DFT results

Task: estimate the MACE-MPA-0 (machine-learned potential) result for CTaZr (P3m1).
Answer: min. optical phonon freq. at Γ (imag. as negative) 106.9 1/cm

Task: estimate the PBE result for an isolated sheet of SeSn (fixed PbSe cell).
Answer: EA 3.6 eV

Q: What does PBE give for wurtzite InN ((10-10) plane strained biaxially by -2.25%, remaining dimensions unchanged) (remark: without LO-TO splitting)?
A: The ω_max(Γ) is 572 1/cm.
Experiment gives InN (F-43m) a highest zone-centre phonon of 457 cm⁻¹ (film, Raman scattering).

Task: estimate the TPSS result for Co₃Ge₂PtSi₂ (Pm) (uniaxial strain ε = -2% along [001]).
Answer: DOS within ~0.2 eV of EF 0.445 states/eV per atom

Task: estimate the PBEsol result for Sc4InAlN6 (Cm) (+1.8% shear strain between [100] and [010]).
Answer: directionally averaged hole effective mass (harmonic mean) 0.694 m_0, E_strained − E_unstrained 1.238 meV atom⁻¹ and τ_shear 2.008 GPa

Task: estimate the PBE result for wurtzite ZnO (P63mc) (+5.4% shear strain between [0001] and [11-20]).
Answer: E_strained − E_unstrained 4.165 meV atom⁻¹ and τ_shear 1.984 GPa

Task: estimate the PBE result for SrMn2As2 (P-3m1) (+1.6% biaxial strain in the (0001) plane).
Answer: largest atomic spin magnetic moment 3.656 Bohr magnetons, E_strained − E_unstrained 3.037 meV atom⁻¹ and direction-averaged in-plane stress σip (positive for tension) 1.634 GPa
Measurements on unstrained SrMn2As2 (trigonal CaAl2Si2-type, P-3m1) find an ordered moment of 3.6 μB (for Mn, neutron diffraction).

Q: What does PBEsol give for Th₂Zn (I4/mcm)?
A: The elastic constant C33 is 107.3 GPa, the elastic constant C44 is 41.50 GPa, the Poisson's ratio (Hill) is 0.308, the longitudinal sound velocity vl (polycrystalline) is 3.244 km s⁻¹, the transverse wave speed cT in a polycrystalline solid is 1.708 km s⁻¹ and the θD from the mean sound velocity is 192.7 K.